First-principles data

BiIn2Se4 in Imma, orthorhombic | r2SCAN | cell length a: 8.270 Å | unit-cell parameter b: 8.453 Å | lattice constant c: 11.86 Å
GeO6Sn2Zn in R3, rhombohedral, point defect Bi(Ge), 1 of 4 replaced | PBEsol | substitution energy: 0.47 eV
Cs2Se4TlV (1 0 0) surface in I-42m, tetragonal, 4.2 Å slab | r2SCAN | surface energy: 0.21 J/m2
AlB8Nb2Ta in P6/mmm, hexagonal, vanadium dopant on a Ta site, 1 of 4 replaced | r2SCAN | substitution energy: -0.20 eV
bcc elemental iron, point defect Sc(Fe), 1 of 32 replaced | r2SCAN | cell length a: 2.882 Å | average distance from the dopant site to its 8 nearest neighbors: 2.586 Å | per-atom volume change ΔV/V0: 2.005 %
Pd5ZnBi in P4/mmm, P substituting for Bi, 1 in 4 | PBEsol | near-Fermi-level density of states (DOS, window half-width ≈ 0.4 eV): 0.536 states/eV per atom
Cd5S5TeZn in Cm, monoclinic | MACE-MPA-0 (machine-learned potential) | formation energy from the elements: -0.62 eV per atom
AsCoV, thin film exposing the (110) face, approximately 8 Å thick, indexed in the ordered unit cell, with Ru on the outermost Co sites | r2SCAN | total magnetic moment per atom: 0.17 μB/atom
CrMoPt14 in P4/mmm, tetragonal, neutral point defect Va(Pt) (site 3 of 5), 32-atom host supercell | PBEsol | near-Fermi-level density of states (DOS, window half-width ≈ 0.4 eV): 1.179 states/eV per atom | spin polarisation near the Fermi level: 13.38 % | largest single-site spin moment (m_max): 2.577 μ_B
Ge3LaPt (1 1 0) surface in P2/m, monoclinic, 12.0 Å slab | OFR2 | electron work function: 3.67 eV
Cd4Mg2Se7Zn in R3m, rhombohedral, neutral point defect Va(Cd) (site 3 of 4), 42-atom host supercell | PBEsol (remark: doubtful) | computed largest energy gap near the Fermi level: 0.749 eV
BiInMg2 in P4/mmm, tetragonal, point defect Sn(Bi), 1 of 8 replaced | PET-MAD-S 1.6 (machine-learned potential) | substitution energy: -0.08 eV
Cl6Cs2Th in Fm-3m, cubic | PBEsol | V/N: 34.0 Å³ per atom [experiment: Cl6Cs2Th (P-3m1): volume 33.68 Å³/atom (diffraction)]
rubidium copper trichloride in I4/mmm, tetragonal | PBEsol | lowest optical phonon frequency at Γ (imaginary shown as negative): 48.07 cm^-1
MoZn4Zr in F-43m, cubic, neutral point defect Va(Zn), 24-atom host supercell | vdW-DF-cx | near-Fermi-level density of states (DOS, window half-width ≈ 0.4 eV): 0.715 states/eV per atom
Cr2Pd9Sb in P4/mmm, tetragonal, neutral point defect Va(Cr), 24-atom host supercell | PBEsol+DMFT | largest paramagnetic-state d-shell local moment at long times: 4.316 μ_B | largest unscreened (instantaneous) d-shell local moment: 4.405 μ_B
GaMn2Zn in Fm-3m, cubic | r2SCAN | near-Fermi-level density of states (DOS, window half-width ≈ 0.4 eV): 0.474 states/eV per atom | spin polarisation near the Fermi level: -36.43 % | largest single-site spin moment (m_max): 3.743 μ_B
InS2Y4 in P21/m, monoclinic, point defect Ge(In), 1 of 4 replaced | r2SCAN | substitution energy: -0.49 eV
IrRu2 (10-10) surface in P-3m1, trigonal, 4.7 Å slab | PBEsol | electron work function: 5.24 eV
O5TaV in Pmc21, orthorhombic, neutral point defect Va(O) (site 2 of 5), 28-atom host supercell | PBEsol (remark: doubtful: it relaxed to a cell whose proportions differ from the given one's by over 8%) | computed largest energy gap near the Fermi level: 1.318 eV | computed energy of the lowest unoccupied state relative to the highest occupied state: 0.000 eV
Ga4MoRh5 (1 0 1) surface in P4/mmm, tetragonal, 11.3 Å slab | r2SCAN | electron work function: 3.97 eV
BiCu7O12 in Im-3, cubic, neutral point defect Va(Cu) (4-fold site), 40-atom host supercell | PBEsol | near-Fermi-level density of states (DOS, window half-width ≈ 0.4 eV): 0.576 states/eV per atom
D022 tantalum trialuminide in I4/mmm, tetragonal, point defect Pd(Al) (site 2 of 2), 1 of 27 replaced | r²SCAN+D3(BJ) | near-Fermi-level density of states (DOS, window half-width ≈ 0.4 eV): 0.255 states/eV per atom
V4W3 (1 0 1) surface in I4/mmm, tetragonal, 9.1 Å slab | r²SCAN+SOC (remark: doubtful: it includes the strain energy of another functional's geometry) | surface energy: 3.44 J/m2
CuGdO3 in Pnma, orthorhombic | MACE-MPA-0 (machine-learned potential) | K0: 105 GPa
Na3O4Pu in Fmmm, orthorhombic, point defect Ce(Pu), 1 of 4 replaced | PBEsol | net spin magnetization integrated over the cell: 8 μ_B | largest single-site spin moment (m_max): 2.477 μ_B
La2Pd6Zn in P-3m1, trigonal | HSE06 | near-Fermi-level density of states (DOS, window half-width ≈ 0.4 eV): 0.199 states/eV per atom
Zn2GaNO2 in Cmc21 | SevenNet-0 (machine-learned potential) | V/N: 12.2 Å³ per atom
CoFe5Mn2 in I4mm, tetragonal | PBEsol | total magnetic moment per atom: 1.86 μB/atom
Pd5Sn (1 1 0) surface in Cmme, orthorhombic, 6.8 Å slab | WC (remark: doubtful: it includes the strain energy of another functional's geometry) | surface energy: 1.54 J/m2
Cd7Se2Te5 in R3m, Hg substituting for Cd (site 4 of 7), 1 in 21 | HSE06 (remark: doubtful: it includes the strain energy of another functional's geometry) | substitution energy: 0.83 eV
Br2Li4O (1 0 0) surface in I4/mmm, tetragonal, 9.7 Å slab | HSE06 | nearest-neighbor distance averaged over all atoms: 2.130 Å | film thickness t from the outermost nuclear positions: 7.948 Å | shortest interatomic distance: 1.856 Å